First-principles data

Within DFT-PBEsol, In6AlP5Sb2 [R3m, #160] is found to have a formation energy from the elements of -0.13 eV per atom.
Within DFT-PBEsol, CoAuCu2In8 [I4/mmm, #139] is found to have a K0 of 79 GPa.
SrTiV2O8 [P-3m1, #164] (+3.6% (11-20) biaxial strain, out-of-plane dimension fixed) was studied in DFT (LDA), where its calculated band gap equals 2.20 eV.
NaInSe2 [I-42d] was studied in PET-OMat-S (machine-learned potential), where its mean atomic volume equals 31.7 Å³/atom. When NaInSe2 (R-3m) is measured, the volume is 23.79 Å³/atom (diffraction).
Within PET-OMat-S (machine-learned potential), trirutile WV2O6 (-0.75% [100] uniaxial strain) is found to have a mean atomic volume of 11.2 Å³/atom. Measurements on unstrained WV2O6 (P42/mnm) find a volume of 10.54 Å³/atom (diffraction).
Within PBEsol+SOC, Au2AlFeO4 [R-3m] is found to have a magnetic moment of 0.41 Bohr magnetons per atom.
Within DFT-PBEsol, Au5Ag4Sn [P3m1, #156] is found to have a mean atomic volume of 19.6 Å³/atom.
Within EAM (force field), FePd5 [Cmmm] is found to have a mean atomic volume of 14.2 Å³/atom.
B2 PdCu [Pm-3m, #221] was studied in DFT-HSE06, where its DOS near EF (about ±0.2 eV) equals 0.207 states/eV per atom and its Fermi velocity averaged over the Fermi surface equals 9.843 10⁵ m/s.
Within DFT (LDA), a two-dimensional structure of ZrSnSSe3 (+2% in-plane uniaxial strain perpendicular to the shortest lattice vector) is found to have a strain energy of 2.504 meV/atom and a σ2D (uniaxial, tensile positive) of 1.029 N/m.
Within DFT-HSE06, RuAl5 [P4/mmm] is found to have a calculated band gap of 0.00 eV.
Within PET-MAD-S 1.6 (machine-learned potential), Ru3Ga2B2 [Cmmm, #65] is found to have a formation energy from the elements of -0.26 eV per atom.
Nb5B6 [Cmmm] (-1% biaxial strain in the (001) plane) was studied in DFT-PBEsol, where its DOS near EF (about ±0.4 eV) equals 0.278 states/eV per atom, its strain energy equals 4.079 meV/atom and its average in-plane normal stress (+ tensile, − compressive) equals -6.069 GPa.
Ti3MoCo2Si3 [Amm2, #38] (+2% (001) biaxial strain, out-of-plane dimension fixed) was studied in DFT-r2SCAN, where its DOS near EF (about ±0.2 eV) equals 0.581 states/eV per atom, its strain energy equals 14.32 meV/atom and its average in-plane normal stress (+ tensile, − compressive) equals 8.068 GPa.
1T-hafnium disulfide [P-3m1, #164] (+1% [0001] uniaxial strain) was studied in HSE06+D3, where its average lateral strain equals -0.022 %.
Within DFT-r2SCAN, Ag2FeCuP2O8 [P-4, #81] (+3% [001] uniaxial strain) is found to have an average lateral strain of -0.698 %.
Mn3Co3Ni2 [Immm, #71] (biaxially strained by +1% in the (100) plane) was studied in HSE12s, where its calculated band gap equals 0.00 eV.
GaAl5As6 [Pmm2, #25] was studied in GW (G0W0 from PBE), where its calculated band gap equals 1.93 eV.
Within DFT-r2SCAN, V5Ga4 [I4/mmm] is found to have a mean atomic volume of 14.0 Å³/atom.
Cu2HgIn2Se5 [Cm, #8] was studied in DFT-PBEsol, where its K0 equals 60 GPa.
kesterite Ag2ZnSiS4 (biaxially strained by -1.5% in the (001) plane) was studied in DFT-HSE06, where its lattice parameter a equals 5.628 angstrom, its lattice constant c equals 10.52 angstrom, its ρ_calc equals 4.362 g/cc, its mean distance to the closest neighbouring atom equals 2.263 angstrom, its shortest Zn–neighbor distance in the first coordination shell equals 2.347 angstrom and its longest Zn bond length in the first coordination shell equals 2.347 angstrom. In experiments on unstrained Ag2ZnSiS4 (monoclinic, Pc), the density is 4.366 g/cm³ (calculated from X-ray cell).
Within DFT-PBEsol, orthorhombic AgCNS [Pnnm, #58] is found to have an electron effective mass of 0.64 m₀.
Within HSE06+D3(BJ), C4Cl3CoO4Ge [R3, #146] (in the C4Cl3CoO4Si lattice) is found to have a K0 of 9 GPa.
SrFe2Se6 [P-31m] (at 0.5 GPa) was studied in PBEsol+SOC (remark: doubtful: the cell's symmetry or starting geometry may have kept it from a lower structure), where its magnetic moment equals 0.18 Bohr magnetons per atom.